Within DFT-PBEsol, Al3P2As (P3m1) ((0001) biaxial strain, ε∥ = -3.6%, ε⊥ = 0) is found to have a mean nearest-neighbor separation of 2.331 Å, a shortest As–neighbor distance in the first coordination shell of 2.366 Å and a longest center-to-vertex distance in the As coordination polyhedron of 2.409 Å. Within MACE-MPA-0 (machine-learned potential), Ta3CN2 (Imm2) (ε_biax = +2% in the (001) plane) is found to have an E_strain of 10.79 meV per atom and a mean in-plane stress σ∥ (positive = tensile) of 7.366 GPa. When unstrained Nb (Im-3m) is measured, the volume is 17.98 Å³/atom (diffraction). body-centered cubic niobium (ε_biax = +2% in the (001) plane) was studied in MEAM (force field), where its volume equals 18.3 Å^3/atom. KLaTi2O6 (Amm2) (+1% biaxial strain in the (001) plane) was studied in PET-OMAD-S (machine-learned potential) (remark: without LO-TO splitting), where its maximum zone-center phonon frequency (no LO-TO splitting) equals 683 cm^-1. Within PET-OMAD-S (machine-learned potential), tantalum titanium nitride (TaTiN) (P31m) is found to have an arithmetic mean of the Voigt and Reuss shear moduli of 122.4 GPa, a polycrystalline Young's modulus (Hill) of 310.9 GPa, a second-order elastic constant C11 of 383.2 GPa, a second-order elastic constant C12 of 139.5 GPa, a second-order elastic constant C13 of 150.7 GPa and a second-order elastic constant C33 of 376.6 GPa. GeHfO4 (P2_1/m) (-1.5% [100] uniaxial strain) was studied in SevenNet-l3i5 (machine-learned potential) (remark: doubtful), where its E_strain equals 0.896 meV per atom and its uniaxial normal stress (compression negative) equals -0.932 GPa. tantalum platinum selenide (TaPt3Se8) (P2/m) was studied in PET-OMat-S (machine-learned potential) (remark: doubtful: it includes the strain energy of another functional's geometry), where its formation energy from the elements equals -0.42 eV per atom. palladium rhenium selenide (PdReSe4) (P3m1) (under 0.5 GPa) was studied in rev-vdW-DF2, where its volume equals 20.8 Å^3/atom. barium calcium titanium oxide (BaCaTi2O6) (Imm2) was studied in rigid-ion Morse (force field) (remark: doubtful), where its volume equals 12.2 Å^3/atom. Within DFT-PBEsol, Ge5SiN8 (I-4) (+1% biaxial strain in the (001) plane) (remark: doubtful) is found to have a directional harmonic mean hole mass ⟨1/mh*⟩⁻¹ of 1.439 m₀. Within revPBE+D3(BJ), InAlTe3 (Cm) (remark: doubtful: it includes the strain energy of another functional's geometry) is found to have a formation energy from the elements of -0.25 eV per atom. A two-dimensional crystal of gallium selenide (GaSe) (uniaxial strain εxx = -0.8%, x ∥ shortest lattice vector) was studied in DFT-PBEsol, where its min. optical phonon freq. at Γ (imag. as negative) equals 53.31 cm^-1. In experiments on unstrained SnSe (Fm-3m), the volume is 27.27 Å³/atom (diffraction). Within DFT (r2SCAN), rock-salt SnSe (Fm-3m) (+1.6% biaxial strain in the (001) plane) is found to have a volume of 28.0 Å^3/atom. Within hybrid DFT (HSE06), silver iron manganese oxide (AgFeMn2O6) (R3) is found to have a net magnetic moment μ of 0.10 μB per atom. hafnium titanium nitride (Hf4TiN5) (I4/mmm) (ε_biax = +0.5% in the (001) plane) was studied in DFT (LDA), where its volume equals 10.9 Å^3/atom. Within DFT-PBEsol, Sr2ZrTiO6 (I4/m) is found to have a static dielectric constant of 73.9. Within MACE-MPA-0 (machine-learned potential), Zr2NbAl9 (C2/m) is found to have an arithmetic mean of the Voigt and Reuss shear moduli of 98.55 GPa, a polycrystalline Young's modulus (Hill) of 233.7 GPa, a polycrystalline Poisson's ratio ν (Hill average) of 0.186, a longitudinal wave speed cL in a polycrystal of 7.674 km s⁻¹, a shear sound speed (polycrystalline) of 4.767 km s⁻¹ and a Debye temperature from elastic constants of 614.1 K. the Mo-Pt compound MoPt (P-6m2) (under 8 GPa) was studied in DFT (LDA), where its density of states within about 0.2 eV of the Fermi energy equals 0.719 states/eV per atom and its average Fermi velocity equals 5.972 10⁵ m/s. Within DFT (r2SCAN), rubidium yttrium molybdenum oxide (RbYMo2O6) (P4/mmm) (lattice fixed to that of RbYV2O6) is found to have a DOS at the Fermi level of 0.315 states/eV per atom. Eu5Si2Bi2 (Cmce) was studied in PBE+U, where its maximum local spin moment equals 6.780 Bohr magnetons. Within DFT (r2SCAN), Ti4MoC2N3 (R3m) is found to have a density of 5.951 g/cm³, a mean nearest-neighbor separation of 2.120 Å, a lattice constant a of 3.025 Å, a c-axis lattice parameter of 37.35 Å and an average nearest-neighbor distance at the 6-coordinate Mo site of 2.192 Å. AlVO2Se2 (Cmmm) was studied in DFT-PBEsol, where its density of states within about 0.2 eV of the Fermi energy equals 0.605 states/eV per atom, its spin polarization near the Fermi level equals 68.04 % and its maximum local spin moment equals 1.461 Bohr magnetons. Al4B3P7 (Cm) was studied in PET-OMat-S+D3(BJ) (machine-learned potential) (remark: without LO-TO splitting), where its maximum zone-center phonon frequency (no LO-TO splitting) equals 717 cm^-1. the Mo-Ru compound MoRu (P-6m2) was studied in DFT-PBEsol, where its lattice constant a equals 2.739 Å, its c-axis lattice parameter equals 4.402 Å, its density equals 11.44 g/cm³ and its mean nearest-neighbor separation equals 2.710 Å.